## Ga5AlN4P2 (#156)
PBE+D4 results
density of electronic states g(E) within roughly 0.4 eV on either side of the Fermi level: 0.066 states/eV per atom

## cubic perovskite lead metastannate, at 6 GPa
BLYP results
remark: doubtful
harmonic mean of the directional hole effective masses: 1.512 mₑ

## AlB5N6 (P-62m)
r2SCAN meta-GGA results
computed Eg^dir: 4.023 eV

## ordered Cd0.75Zn0.25Se (#8), biaxially strained by +1% in the (010) plane
GLLB-SC results
me*: 0.10 mₑ

## FePtPd2 (#225)
GGA-PBE results
total magnetic moment per atom: 1.0 μB per atom

## Hf4S2Se3Te3 (#156), constrained to the Ti4S2Se3Te3 lattice
optB88-vdW results
density of electronic states g(E) within roughly 0.4 eV on either side of the Fermi level: 0.486 states/eV per atom

## cadmium telluride (CdTe), +2.4% (001) biaxial strain, out-of-plane dimension fixed
B3LYP results
computed Eg^dir: 1.310 eV
observed: unstrained CdTe (F-43m): band gap 1.45 eV (bulk)

## CuZn3O4 (#12)
DFT-LDA results
atomic volume: 9 Å3/atom

## WGeSi (#6)
PET-OMAD-S (machine-learned potential) results
E_f: -0.2 eV/atom

## MgLuIn3Al3 (#115), constrained to the MgLuIn3Ga3 lattice
GGA-PBEsol results
mean nearest-neighbor separation: 3.013 Å
avg. NN distance at the Al site (12 neighbors): 3.064 Å

## Ta2Nb4C3 (#12), C2/m atomic arrangement with 39% mixed pairs
GGA-PBE results
density of electronic states g(E) within roughly 0.2 eV on either side of the Fermi level: 0.335 states/eV per atom
relative energy taking the C2/m atomic ordering with 50% unlike-species pairs as zero: -0.302 meV atom⁻¹

## LiBiO2 (#99)
r2SCAN+D4 results
E_f: -1.6 eV/atom

## Cd6S3SeTe2 (#156), uniaxially strained by -1.5% along [11-20]
GGA-PBEsol results
average strain perpendicular to the loading direction: 0.541 %

## Ge2As2Te5 (#164), at 1 GPa
rev-vdW-DF2 results
remark: doubtful: the gap is so narrow that the bands may be inverted
harmonic mean of the directional hole effective masses: 0.041 mₑ

## MnFe2Co4Ni5 (#47), uniaxially strained by +2.4% along [001]
MEAM (force field) results
strain energy Es: 3.368 meV atom⁻¹
uniaxial stress (tension positive): 4.060 GPa

## ordered Sn0.375Ge0.625 (#156), at 2 GPa
GGA-PBE results
volume change: -3.785 %

## Ta2NbN3 (#143)
GGA-PBE results
density of electronic states g(E) within roughly 0.4 eV on either side of the Fermi level: 0.112 states/eV per atom

## ordered Mg0.25Zn0.75O (#25), uniaxially strained by -0.8% along [100]
r2SCAN meta-GGA results
remark: doubtful
harmonic mean of the directional hole effective masses: 0.728 mₑ

## Sr2HfPbO6 (#225), at 4.5 GPa
GGA-PBEsol results
remark: doubtful
harmonic mean of the directional hole effective masses: 1.186 mₑ

## In2SeS, sheet
GGA-PBEsol results
mean in-plane stiffness (2D Young's modulus): 53.97 N/m

## TiTaSi2 (#187), uniaxially strained by +1.2% along [001]
GGA-PBEsol results
unit cell dimension a: 2.924 Å
lattice parameter c: 8.250 Å
mass density: 7.809 g cm⁻³
mean nearest-neighbor separation: 2.647 Å
shortest Ti nearest-neighbour distance: 2.634 Å
largest Ti–ligand distance in the first coordination shell: 2.924 Å

## B2 TiZn (Pm-3m)
GGA-PBE results
remark: without LO-TO splitting
highest Γ-point phonon frequency: 222 cm⁻¹

## bismuth scandate (BiScO3) (#161)
GGA-PBE results
E_f: -2.3 eV/atom

## NiCuAl (Cm), -2.4% uniaxial strain along [001]
GGA-PBE results
atomic volume: 12 Å3/atom

## CoVSe4 (#65), at 10 GPa
PET-MAD-S 1.6 (machine-learned potential) results
atomic volume: 18 Å3/atom

## AgSn2 (#225)
PET-OMat-S (machine-learned potential) results
atomic volume: 26 Å3/atom

## Pb2MgS2Se (#164)
SevenNet-l3i5 (machine-learned potential) results
lowest ω_opt(Γ) (< 0 if imaginary): 40.30 cm⁻¹

## zinc blende niobium nitride (#216)
GGA-PBEsol results
atomic volume: 13 Å3/atom
observed: NbN (Fm-3m): volume 10.50 Å³/atom (diffraction)

## CrMoN2 (Pmm2)
GGA-PBEsol results
density of electronic states g(E) within roughly 0.2 eV on either side of the Fermi level: 0.614 states/eV per atom
mean Fermi speed: 3.605 10⁵ m/s
polycrystalline shear modulus in the Voigt-Reuss-Hill approximation: 200.2 GPa
polycrystalline Young's modulus (Hill): 509.6 GPa
Poisson's ratio from the Hill-averaged bulk and shear moduli: 0.273
longitudinal sound speed in the polycrystalline material: 8.848 km s⁻¹

## SnPtTe4 (#10)
PBE+D3(BJ) results
computed bandgap: 0.0 eV

## ordered As2Se1.5S1.5, 2D sheet
GGA-PBEsol results
remark: doubtful: it relaxed to a cell whose proportions differ from the given one's by over 8%
harmonic mean of the directional hole effective masses: 0.521 mₑ

## GaBAs2 (#160), biaxially strained by +2% in the (10-10) plane
GGA-PBEsol results
lowest ω_opt(Γ) (< 0 if imaginary): 81.11 cm⁻¹